Calculated properties

At the SevenNet-0+D3(BJ) (machine-learned potential) level, Ba4Y3BiO10 in P1 shows a volume of 20.7 Å³ per atom.
According to TM, Sr2AsI in R-3m has a volume of 35.2 Å³ per atom.
At the hybrid DFT (HSE06) level, Zr4CdGa in I422 shows a volume of 21.5 Å³ per atom.
At the DFT (PBEsol) level, LuGa4AlP6 in P3m1 shows a volume of 21.4 Å³ per atom.
According to GFN1-xTB (tight binding), InGa4As5 in I-4m2 has a volume of 24.3 Å³ per atom.
According to DFT (PBEsol), CdInAsS in R3m (-1.5% strain applied along the [0001] axis) has a volume of 26.3 Å³ per atom.
In the lab, CdAg (Pm-3m) shows a volume of 18.46 Å³/atom (diffraction). At the DFT-LDA level, CdAg in R-3m shows a volume of 17.5 Å³ per atom.
According to HISS, Cd3BeS3Te in P3m1 has a volume of 24.5 Å³ per atom.
In experiments on K2TeO3 (P-3), the volume is 20.11 Å³/atom (diffraction). According to DFT (r2SCAN), potassium tellurite in Cc has a volume of 20.0 Å³ per atom.
At the mBEEF level, InBiS2 in R-3m shows a volume of 26.7 Å³ per atom.
At the BLYP level, gallium vanadate in I-4 shows a volume of 20.3 Å³ per atom.
According to DFT (r2SCAN), KMg4P3 in P4/mmm has a volume of 23.7 Å³ per atom.
According to M06-SX, CsCl-type IrAl (under biaxial strain of +2.25% in the (110) plane) has a volume of 13.6 Å³ per atom.
At the MEAM (force field) level, CoMn3Ni4 in P4/mmm (+2.4% uniaxial strain along [110]) (remark: not the ground state) shows a volume of 11.6 Å³ per atom.
When WSe2 (P63/mmc) is measured, the volume is 20.26 Å³/atom (diffraction). According to vdW-DF-cx, 3R-tungsten diselenide in R3m has a volume of 20.4 Å³ per atom.
At the BEEF-vdW level, CaLa2Zn3 in P4/mmm shows a volume of 26.8 Å³ per atom.
At the rigid-ion Morse (force field) level, MgZn3O4 in P3m1 (+2.25% strain applied along the [0001] axis) shows a volume of 11.8 Å³ per atom.
At the r2SCAN+D3(BJ)-ATM level, SrCu3O4 in Cmmm shows a volume of 13.1 Å³ per atom.
At the DFT (PBEsol) level, Cd2Fe3Si in R-3m (+0.8% biaxial strain in the (0001) plane) shows a volume of 13.9 Å³ per atom.
According to PET-OMat-S (machine-learned potential), Cu3AsSe4 in P-43m (at 1.5 GPa) has a volume of 21.6 Å³ per atom.
At the r2SCAN+D3(BJ)-ATM+SOC level, Zr2MoAu in Fm-3m shows a volume of 18.9 Å³ per atom.
At the AM05 level, Sc2RuPd in P4/mmm shows a volume of 16.6 Å³ per atom.
At the DFT (r2SCAN) level, Sc2ZrPd2Pt in Immm shows a volume of 18.7 Å³ per atom.
According to DFT (r2SCAN), rock salt barium oxide in Fm-3m has a volume of 21.3 Å³ per atom.